MoReS4, 2D sheet, biaxially strained in-plane by +1.6%
functional: r2SCAN
vacuum work function: 4.60 eV

TiGeSi(001) slab [C2/c], 10.9 Å thick film
functional: LDA
vacuum work function: 4.00 eV

Hf2CN(010) slab [Pmmn], 6.8 Å thick film
functional: LDA
vacuum work function: 3.02 eV

3R-TaS2 [R3m], sheet, 3 layers
functional: PBE
vacuum work function: 5.98 eV
experimental value: TaS2 (P63/mmc): work function 5.6 eV

AuCuSn2(11-20) slab [P-6m2], 4.2 Å thick film
functional: PBEsol
vacuum work function: 4.42 eV

AgInTe2(11-20) slab [R-3m], 8.4 Å thick film
functional: PBEsol
vacuum work function: 4.79 eV

ordered Hf0.5Zr0.5SeTe [Pm], 2D sheet, layer number N = 1
functional: PBE
remark: doubtful
vacuum work function: 4.32 eV

Ge2SiC(11-20) slab [R3m], 5.3 Å thick film
functional: PBE
vacuum work function: 4.57 eV